Calculated properties

ScB3N4 (P-43m), P-42m order | OFR2 | cell volume per atom: 7.9 Å3/atom
SiTe2 (I4/mcm) | PBEsol | cell volume per atom: 25.0 Å3/atom
Mg4SiGeO8 (F-43m, #216) | r2SCAN | cell volume per atom: 9.7 Å3/atom
NbSc2SbO8 (Cmmm, #65) | PBEsol | cell volume per atom: 11.8 Å3/atom
Nb4Mo3Ni2 (P-3m1), -0.75% uniaxial strain along [1-100] | HISS | cell volume per atom: 15.4 Å3/atom
In3Zr2Sc (Cmmm, #65) | PET-MAD-S 1.6 (machine-learned potential) | cell volume per atom: 21.9 Å3/atom
AlCuCoRu (P4mm, #99) | MACE-MPA-0 (machine-learned potential) | cell volume per atom: 12.5 Å3/atom
Zr6GeSb2 (P-62m), P-62m order with 50% unlike pairs | r2SCAN | cell volume per atom: 21.9 Å3/atom
β1-AlCu3 (Fm-3m, #225), +1% uniaxial strain parallel to [111] | r2SCAN | cell volume per atom: 12.2 Å3/atom
4H-SiC (P63mc, #186), initial space group P63mc, form 1 | non-SCC DFTB (tight binding) | cell volume per atom: 10.5 Å3/atom; vs experiment: SiC (24-layer polytype, R3m): volume = 10.37 Å³/atom (diffraction)
Co2RuTa (I4/mmm, #139), biaxial ε∥ = +0.8%, (001) plane | PET-OMat-S (machine-learned potential) | cell volume per atom: 13.1 Å3/atom
Cd3SSe2 (P3m1, #156), +2.4% uniaxial strain parallel to [0001] | r2SCAN | cell volume per atom: 28.0 Å3/atom
C18H8S4 (P21/c, #14) | SevenNet-0+D3(BJ) (machine-learned potential) | cell volume per atom: 11.2 Å3/atom; vs experiment: volume = 11.50 Å³/atom (296 K, diffraction)
Ti4MgCaO10 (Amm2, #38), -0.5% uniaxial strain parallel to [001] | HSE06 | cell volume per atom: 13.9 Å3/atom
NiRbCsC2 (P-6m2, #187) | MACE-MPA-0 (machine-learned potential) | cell volume per atom: 26.2 Å3/atom
AuAgK2O2 (C2/m, #12) | PBEsol | cell volume per atom: 25.7 Å3/atom
Sn2Co3Cr2 (R3m, #160) | PBEsol | cell volume per atom: 14.0 Å3/atom
hexagonal Mn3Sn (P63/mmc), at 2 GPa | r2SCAN | cell volume per atom: 16.0 Å3/atom; vs experiment: Mn3Sn (P63/mmc) at ambient pressure: volume = 15.77 Å³/atom (diffraction)
AuZnPd2Pt4Mg8 (P2/m, #10) | HSE06 | cell volume per atom: 16.1 Å3/atom
MnPd8 (I4/mmm, #139) | HSE03 | cell volume per atom: 15.0 Å3/atom
WC-type RuB, at a pressure of 1.5 GPa | r2SCAN | cell volume per atom: 10.0 Å3/atom
Cu2ZnSnS4 (Pmn21), at 4 GPa | PET-OMat-S+D3(BJ) (machine-learned potential) | cell volume per atom: 18.6 Å3/atom; vs experiment: Cu2ZnSnS4 (I-4) at ambient pressure: volume = 20.02 Å³/atom (293 K, diffraction)
In2AlPAs2 (Pm) | PET-OMAD-S (machine-learned potential) | cell volume per atom: 25.4 Å3/atom
Al4NiPtRu2 (P4mm, #99) | TM | cell volume per atom: 13.1 Å3/atom
NbScSr2O6 (P4/mbm, #127) | SevenNet-l3i5 (machine-learned potential) | cell volume per atom: 13.6 Å3/atom
GaMn4V3 (Pmmm, #47) | rVV10 (remark: doubtful) | cell volume per atom: 12.2 Å3/atom
urea phase IV (CH4N2O), at a pressure of 1 GPa | HSE06+D3(BJ) | cell volume per atom: 7.9 Å3/atom
Br (Cmce) | rev-vdW-DF2 | cell volume per atom: 30.2 Å3/atom; vs experiment: volume = 33.99 Å³/atom (250 K, diffraction)
Al5Ni3PtIr (P4mm, #99) | SevenNet-l3i5 (machine-learned potential) | cell volume per atom: 13.0 Å3/atom
Ru8Pd (I4/mmm, #139) | PBEsol | cell volume per atom: 13.5 Å3/atom
Pt3Ta (Pm-3m, #221), biaxial ε∥ = +2%, (110) plane | PBEsol | cell volume per atom: 15.7 Å3/atom; vs experiment: unstrained Pt3Ta (Pmmn): volume = 15.39 Å³/atom (diffraction)
Sn4CdMgO6 (Pm, #6), biaxial ε∥ = -1%, (001) plane | MACE-MPA-0+D3(BJ) (machine-learned potential) | cell volume per atom: 17.2 Å3/atom